We ran r2SCAN+D3(BJ) on CaZnAsI (R3̄m) and found that its length of lattice vector a is 4.205 Å, its cell parameter along the c axis is 42.49 Å, its crystal density is 4.705 g/cc, its average distance from each atom to its closest neighbor is 2.793 Å, its shortest Zn nearest-neighbour distance is 2.541 Å and its maximum first-shell Zn–neighbour separation r_max is 2.569 Å.

When MgB2GeN4 (I-42m) is calculated with DD-r2SCANH, the calculated E_g is 5.10 eV.

We ran r2SCAN on VSn₂ (P6₄22) and found that its volume per atom is 19.7 A^3/atom. In the lab, VSn2 (Fddd) shows a volume of 20.24 Å³/atom (diffraction).

When Ga3PAs2 (I-4m2) is calculated with r2SCAN, the Debye temperature from elastic constants is 379.3 K.

When RuPt₃Al₄ (P4/mmm) is calculated with MACE-MPA-0 (machine-learned potential), the formation enthalpy is -0.93 eV per atom.

When Ru₂Sb₃ (R3̄c) is calculated with PBEsol (remark: without LO-TO splitting), the top zone-centre optical mode is 239 cm-1.

We ran GW (G0W0 from PBEsol) on Mg₂Ti₂Ir₂InAl (P4̄m2) (biaxially strained by -1% in the (001) plane) and found that its energy at which optical absorption first reaches 10 per micrometre is 1.660 eV, its optical reflectivity at a wavelength of 589 nm is 56.23 %, its real part of the complex refractive index at 589 nm is 6.084, its k at 589 nm is 2.328, its real part of the complex refractive index at 193 nm is 1.467 and its k at 193 nm is 2.460.

When Ti3S3Se2Te (P3m1) is calculated with HSE06+D3(BJ), the N(E) within ~0.2 eV of E_F is 0.146 states/eV per atom.

When K₂CaMnV₂O₈ (P3̄m1) is calculated with HSE06, the volume per atom is 14.0 A^3/atom.

When C28H22O2S4 (P21/c) (at 1 GPa) is calculated with HSE06+D3(BJ), the calculated min. direct gap is 1.869 eV.

We ran r2SCAN on Sn₂MnTe₂F₂ (P4̄m2) and found that its directionally averaged hole effective mass (harmonic mean) is 0.479 mₑ and its largest single-site spin moment (m_max) is 4.385 μB.

We ran PET-OMat-S (machine-learned potential) on PdPtNi₄B₂ (Amm2) (biaxially strained by -0.8% in the (001) plane) and found that its volume per atom is 10.5 A^3/atom.

When güggenite (MgCu₂O₃) (+1% [100] uniaxial strain, lateral dimensions fixed) is calculated with PBEsol (remark: doubtful: the average over energy may be far from the value at the Fermi level itself, and can even change the other way), the N(E) within ~0.4 eV of E_F is 0.360 states/eV per atom.

We ran r2SCAN on Cr4InTe8 (F-43m) (spins up-up-down-down) and found that its N(E) within ~0.4 eV of E_F is 0.340 states/eV per atom, its largest single-site spin moment (m_max) is 2.930 μB and its relative energy (ferromagnetic start = 0) is 87.77 meV per Cr atom.

When Zr₄RhCu (Cmmm) is calculated with PET-MAD-S 1.6 (machine-learned potential), the G_H is 41.84 GPa, the E_Hill is 110.8 GPa, the Poisson's ratio ν_H in the Hill approximation is 0.325, the polycrystalline longitudinal elastic wave velocity v_l is 4.598 km s⁻¹, the transverse sound velocity v_t of the polycrystalline aggregate is 2.343 km s⁻¹ and the Debye temperature from elastic constants is 291.4 K.

We ran BEEF-vdW on Sr2SnO4 (P42/ncm) (+1% uniaxial strain along [001]) and found that its energy at which optical absorption first reaches 10 per micrometre is 3.736 eV, its optical reflectivity at a wavelength of 589 nm is 12.21 %, its real part of the complex refractive index at 589 nm is 2.074, its k at 589 nm is 0.000, its real part of the complex refractive index at 193 nm is 2.206 and its k at 193 nm is 0.899.

When W3MoSe4Te4 (Cm) (-1% uniaxial strain along [100]) is calculated with r2SCAN+D3(BJ) (remark: doubtful), the CBM effective mass is 0.51 mₑ.

We ran PET-MAD-S 1.6 (machine-learned potential) on Ga₄AlN₂As₃ (Imm2) and found that its volume per atom is 17.3 A^3/atom.

When Cs₂NaVClF₅ (I4mm) (ferromagnetic (001) planes stacked antiferromagnetically) is calculated with HSEsol, the calculated E_g is 3.46 eV.

When C6H11I3N2O (P21/c) (at 2 GPa) is calculated with B3LYP, the calculated min. direct gap is 3.268 eV.

We ran LDA on La₄Tl₂O (I4/mmm) and found that its N(E) within ~0.2 eV of E_F is 0.855 states/eV per atom.

We ran RS-DDH on C₆H₁₀Cl₄N₄Ni (P1̄) and found that its calculated min. direct gap is 5.441 eV.

When C₈H₂₀AuF₆N₄P (C2/m) is calculated with HSE06+D3, the shortest Au nearest-neighbour distance is 2.052 Å and the maximum first-shell Au–neighbour separation r_max is 2.052 Å.

We ran PBEsol on Y4Ir7Pb6 (Im-3m) and found that its volume per atom is 20.1 A^3/atom.